Simulation summary

Calculations on SrSiF6 (R-3) with PBE yield a V/N of 16.9 Å³/atom. Calculations on KCuTiSe3 (Cmcm, orthorhombic) with PBE yield a V/N of 23.4 Å³/atom. With r2SCAN, we obtain for Sc5InAl2O12 (P1, triclinic) a V/N of 11.1 Å³/atom. With r2SCAN, we obtain for TmMg8 (P-31m, trigonal) a V/N of 23.4 Å³/atom. With r2SCAN, we obtain for LaCrGe3 (P6_3/mmc, hexagonal) a V/N of 19.8 Å³/atom. When LaCrGe3 (P63/mmc) is measured, the volume is 19.20 Å³/atom (295 K, diffraction). Calculations on Mn6P2Se3 (R3m, rhombohedral) with r2SCAN+rVV10 yield a V/N of 18.0 Å³/atom. With PBE, we obtain for Li3Mg (Fm-3m, cubic) a V/N of 20.2 Å³/atom. With r2SCAN+U, we obtain for FeNbI6 (P-1, triclinic) a V/N of 35.1 Å³/atom. Calculations on NaCrH4 (P2_1, monoclinic) with r2SCAN yield a V/N of 9.8 Å³/atom. Calculations on MgSO4 (I4_1/amd, tetragonal) with HSE06 yield a V/N of 10.3 Å³/atom. Experimentally, MgSO4 (Pnma) has a volume of 11.35 Å³/atom (293 K, diffraction). Calculations on NaSi2BO6 (P-1) with r2SCAN yield a V/N of 8.7 Å³/atom. Calculations on V2O5 (C2/m, monoclinic) with r2SCAN yield a V/N of 12.8 Å³/atom. Experiment gives it a volume of 12.42 Å³/atom (diffraction).